Crystal; Space group; System; Functional; Remark; Result; experimental value
Sr4Bi2O; I4mm; chlorine interstitial (Cl(i)); the study of a defect (r2SCAN+rVV10, against HSE06's band edges); -; "defect's formation energy in mid-gap, under the growth that favours it 1.59 eV; interstitial's formation energy in mid-gap, from its element -1.93 eV"; -
Sr3Ga3N5; P-1; -; r2SCAN+rVV10; -; bulk modulus 106 GPa; -
Sr3GeN3; R-3; carbon on the nitrogen site (C(N)); r2SCAN+rVV10, against HSE06's band edges; -; defect's deepest level, from the nearer band edge 0.18 eV; -
CaIrF6; R-3; (01-12) face; r2SCAN meta-GGA; -; surface energy 0.32 J/m2; -
Li2Cd3O4; R-3m; (0001) face; the study of adsorption in HSE06 (starting from r2SCAN's structures); at this coverage; adsorption energy of H by HSE06 0.13 eV; -
BeGeN2; Pna2_1; -; HSE06 hybrid DFT; -; formation energy -0.69 eV/atom; -
KCdCl3; Pnma; -; r2SCAN meta-GGA; -; "density 3.31 g/cm³; energy above competing phases -16 meV/atom; cohesive energy 2.90 eV/atom"; density 3.33 g/cm³ (E24)
Mg2CdWO6; P2_1; -; r2SCAN meta-GGA; -; net magnetic moment 0.00 μB/atom; -
chalcopyrite InGaSb2; -; -; r2SCAN meta-GGA; -; "shear modulus 28 GPa; Young's modulus 70 GPa"; -
Mg3SeS2; Cc; (101) surface; r2SCAN meta-GGA; -; surface energy 0.62 J/m2; -
RbErHgTe3; Cmcm; -; HSE06+D3; -; "density 7.14 g/cm³; energy above competing phases -4 meV/atom"; -
Ag32Zr8OSe31; Cm; -; HSEsol; -; "density 6.11 g/cm³; energy above competing phases 54 meV/atom"; -
Ti4AgZn; P4/mmm; (001) face; r2SCAN meta-GGA; -; surface energy 1.45 J/m2; -
α-Sr2VO4; -; -; r2SCAN+U; -; bulk modulus 131 GPa; bulk modulus 135 GPa (powder, Vinet fit)
Ba7Sr5Mo4N16; P2_1; neutral nitrogen monovacancy (V(N)), N-rich limit; r2SCAN meta-GGA; -; formation energy 3.10 eV; -
TiTa2C3; Immm; -; r2SCAN meta-GGA; -; "density 11.42 g/cm³; energy above competing phases -3 meV/atom; cohesive energy 8.09 eV/atom; states at Fermi level 0.29 per eV per atom"; -
Cu2BeGeSe4; I-4; -; HSE06+D3; -; calculated band gap 1.60 eV; -
LiAl5O8; P4332; -; r2SCAN meta-GGA; -; "shear modulus 133 GPa; Young's modulus 331 GPa"; -
CuGa5Se8; C2; (110) face; r2SCAN meta-GGA; -; surface energy 0.50 J/m2; -
Cs2Pd3S4; Fmmm; -; r2SCAN+rVV10; -; "shear modulus 13 GPa; Young's modulus 35 GPa"; -
Y2CrSbO7; Imma; u: Cr 0; r2SCAN+U with 0 eV on Cr; -; "overpotential of oxygen evolution 0.65 V; free energy of the step from OH to O 1.38 eV; free energy of adsorbed OH 0.99 eV"; -
CaZn7O8; P3m1; -; r2SCAN+rVV10; -; net magnetic moment 0.00 μB/atom; -
BaAu12; I4/mmm; -; r2SCAN meta-GGA; -; volume 19.8 Å³/atom; -
Ni2VTe3; P21/m; -; r2SCAN+rVV10; -; formation energy -0.35 eV/atom; -
La8Ni16Zn8Al32C; Fmmm; spin-restricted; r2SCAN meta-GGA; -; volume 16.7 Å³/atom; -
Sr2As2O7; P-1; -; r2SCAN meta-GGA; -; formation energy -2.29 eV/atom; -
corundum-type Mg4Ta2O9; P-3c1; -; a hybrid's calculation of manganese's light (HSE06 ΔSCF on r2SCAN+U's structure, scaled to measurement); -; energy of Mn²⁺'s emission 1.645 eV; -
Ra2Nb2O7; Cmcm; (010) face; r2SCAN meta-GGA; -; ionization energy 7.19 eV; -
Ti5Si3C; P6_3/mcm; -; RPBE; −0.57 eV and −0.60 eV on other faces; adsorption energy of H by RPBE -0.81 eV; -
Hf2ReB2; P4/mbm; (301) face; r2SCAN meta-GGA; -; work function 3.91 eV; -
Ag3InGa2Se6; I-4; -; r2SCAN+rVV10; -; bulk modulus 57 GPa; -
HgSbAs; R3m; -; r2SCAN+rVV10; -; "shear modulus 10 GPa; Young's modulus 26 GPa"; -